First-principles data

hybrid DFT (HSE06) predicts that rhombohedral MoBr6 (R-3, #148) (2 GPa) has a calculated direct band gap of 0.573 eV. DFT (r2SCAN) predicts that tetragonal HfSiS4 (I4_1/amd, #141) has a calculated direct band gap of 2.230 eV. DFT-LDA predicts that β-cristobalite SiO2 (I-42d, #122) has a calculated direct band gap of 6.695 eV. When SiO2 (P42/mnm) is measured, the optical gap is 8.75 eV (single crystal, 290 K, optical absorption threshold). DFT (PBEsol) predicts that trigonal ThNa2Sb2 (P-3m1, #164) has a calculated direct band gap of 1.100 eV. DD-PBE0+SOC gives kesterite ZnCu2GeS4 (+3% (100) biaxial strain) a calculated direct band gap of 1.516 eV. In experiments on unstrained ZnCu2GeS4 (I-4), the band gap is 2.25 eV (single crystal, spectroscopic ellipsometry at room temperature). DFT-LDA predicts that orthorhombic InSc2N3 (Immm, #71) ([100] axis strained uniaxially by +2%) has a calculated direct band gap of 1.534 eV. DSH gives orthorhombic Zn2SrO3 (Immm, #71) a calculated direct band gap of 4.593 eV. DD-RSH-CAM gives rhombohedral AlBiO3 (+0.8% (11-20) biaxial strain) a calculated direct band gap of 5.122 eV. LC-ωPBE gives trigonal GaIn2Sc3N6 (P3m1, #156) a calculated direct band gap of 7.299 eV. hybrid DFT (HSE06) gives cubic RhHfLiGe (F-43m, #216) a calculated direct band gap of 2.484 eV. ωB97X predicts that orthorhombic ZnHgBeS3 (Imm2, #44) (+1.5% (100) biaxial strain) has a calculated direct band gap of 6.997 eV. DFT (r2SCAN) predicts that monoclinic SbNO (Cc, #9) has a calculated direct band gap of 2.161 eV. hybrid DFT (HSE06) predicts that rhombohedral Zn6CdTe7 (R3m, #160) has a calculated direct band gap of 2.017 eV. HISS gives monoclinic ordered CdPbSe0.5S1.5 (C2, #5) (same cell size and shape as Cd2Hg2SeS3) a calculated direct band gap of 1.607 eV. GW (G₀W₀@PBEsol) predicts that orthorhombic ordered Mg0.75Cd0.25S (Cmmm, #65) has a calculated direct band gap of 2.807 eV. mBEEF predicts that tetragonal Ti3Sr2BaO9 (P4/mmm, #123) has a calculated direct band gap of 2.599 eV.